{"compound": "tetragonal InTe", "method": "hybrid DFT (HSE06)", "computed Eg^dir [eV]": 0.36, "volumetric mass density [g/cm^3]": 6.08, "energy above the lowest-energy combination of other phases [meV/atom]": 84, "experiment": "band gap 0.4 eV (tetragonal TlSe-type, 77 K, scanning tunnelling spectroscopy), density 6.29 g/cm³ (tetragonal)"}